1. rock-salt lithium chloride, +1.6% [001] uniaxial strain, lateral dimensions fixed: GGA-PBEsol total energy per atom referenced to zero strain 0.610 meV/atom, uniaxial tensile stress (negative in compression) 0.936 GPa
2. Bi4S3Te3, 2D sheet: DFT-LDA m_e* 0.11 m₀
3. Ge2ZrHfO6 (space group Pmm2, #25): GGA-PBE computed band-gap energy 1.41 eV
4. B2NAs (space group C2/m, #12), in the unit cell of B2NP: vdW-DF-cx density of states within about 0.2 eV of the Fermi energy 0.297 states/eV per atom
5. TaSbO5 (space group I4mm, #107), under an applied pressure of 10 GPa: GGA-PBEsol lattice parameter a 5.248 angstrom, length of lattice vector c 8.648 angstrom, mass per unit volume 5.336 g cm⁻³, mean nearest-neighbor separation 1.853 angstrom, shortest Sb–neighbor distance in the first coordination shell 1.866 angstrom, longest Sb bond length in the first coordination shell 1.874 angstrom
6. ZrHf3O8 (space group C222, #21): GGA-PBEsol (remark: doubtful) formation energy per atom -3.51 eV per atom
7. CuSn (space group P4/mmm, #123): r²SCAN cell volume per atom 18.4 Å3/atom; vs experimental value: CuSn (P63/mmc): volume = 19.33 Å³/atom (diffraction)
8. AgCuAuSn (space group F-43m, #216): rSCAN density of states within about 0.2 eV of the Fermi energy 0.221 states/eV per atom, mean Fermi speed 11.60 10⁵ m/s